monoclinic zinc metasilicate (ZnSiO3) (C2/m), -2.25% strain applied along the [010] axis / PW91 / atomic volume 9.7 A^3/atom; vs expt.: unstrained ZnSiO3 (C2/c): volume = 11.05 Å³/atom (diffraction)
ordered W0.5Mo0.5Se2, 2D sheet, biaxial in-plane strain ε = +0.8% / HSE06@PBE / electron affinity χ 3.46 eV